{"formula": "2H-tantalum(IV) selenide", "sg": "No. 194", "case": "under +3.38% shear between [1-100] and [0001]", "xc": "HSE06+D3(BJ)", "remark": "without LO-TO splitting", "top optical phonon [cm-1]": 286}
{"formula": "CuAuNi2", "sg": "No. 65", "xc": "WC", "remark": "without LO-TO splitting", "top optical phonon [cm-1]": 277}
{"formula": "cobalt mononitride", "sg": "No. 216", "case": "external pressure of 3 GPa", "xc": "hybrid DFT (HSE06)", "remark": "without LO-TO splitting", "top optical phonon [cm-1]": 684}
{"formula": "SnBaSeTe", "sg": "No. 25", "xc": "DFT (PBEsol)", "remark": "without LO-TO splitting", "top optical phonon [cm-1]": 144}
{"formula": "PtCu3", "sg": "Pm-3m", "case": "+1% uniaxial strain along [110]", "xc": "PET-OMAD-S (machine-learned potential)", "remark": "without LO-TO splitting", "top optical phonon [cm-1]": 234}
{"formula": "Y2GeS", "sg": "No. 166", "xc": "DFT (LDA)", "remark": "without LO-TO splitting", "top optical phonon [cm-1]": 269}
{"formula": "Sn2In", "sg": "No. 69", "xc": "hybrid DFT (HSE06)", "remark": "without LO-TO splitting", "top optical phonon [cm-1]": 98}
{"formula": "Li2O", "sg": "Fm-3m", "xc": "MACE-MPA-0 (machine-learned potential)", "remark": "without LO-TO splitting", "top optical phonon [cm-1]": 445, "expt.": "highest zone-centre phonon 520 cm⁻¹ (antifluorite, powder, Raman spectroscopy)"}